Computed values

At the r2SCAN level, RuBaO2S (P4/mmm, #123) (remark: doubtful) shows a magnetic moment per atom of 0.5 μB/atom. According to MACE-MPA-0 (machine-learned potential), InAlS3 (R3c) has an E_f of -0.7 eV per atom. According to r2SCAN, Li2Co3BiO8 (R-3m) (on the lattice of Li2Co3TaO8) has a calculated Eg^dir of 1.451 eV. At the MACE-MPA-0 (machine-learned potential) level, PdNi3Si8 (P4/mmm) shows a lowest zone-center optical phonon frequency (negative if imaginary) of 27.17 cm⁻¹. At the HSE06@PBE level, Ga4NPAs2 (Fmm2) shows a calculated Eg of 1.0 eV. At the PBEsol level, Cr2TiS4 (C2/m) (+2% uniaxial strain along [001], other dimensions held) shows a magnetic moment per atom of 0.9 μB/atom. At the PET-MAD-S 1.6 (machine-learned potential) level, Li2VNbO6 (lithium vanadium niobium oxide) (R3, #146) shows a volume of 10 A^3/atom. According to SevenNet-0 (machine-learned potential), Ba2AlTaO6 (barium aluminum tantalum oxide) (Fm-3m, #225) has a polycrystalline shear modulus in the Voigt-Reuss-Hill approximation of 80.94 GPa, an isotropic Young's modulus in the Voigt–Reuss–Hill (VRH) scheme of 206.9 GPa, an isotropic Poisson ratio (VRH) of 0.278, a polycrystalline longitudinal elastic wave velocity vl of 5.989 km/s, a vt (polycrystal) of 3.321 km/s and a Debye temperature ΘD from the average sound velocity of 467.3 K. In experiments on Ge (Fd-3m), the volume is 22.63 Å³/atom (diffraction). According to rVV10, Ge has a volume of 25 A^3/atom. At the PBEsol level, TiHfBN (R3m, #160) shows an average DOS within approximately ±0.2 eV of the Fermi level of 0.222 states/eV per atom and a mean Fermi velocity ⟨vF⟩ of 4.167 10⁵ m/s. According to LDA, cubic Cs3Sb (Fm-3m, #225) has a mh* (harmonic average over directions) of 0.633 m0. At the PBE+U level, AgFeMo2O8 (silver iron molybdenum oxide) (P2/c, #13) shows a magnetic moment per atom of 0.4 μB/atom.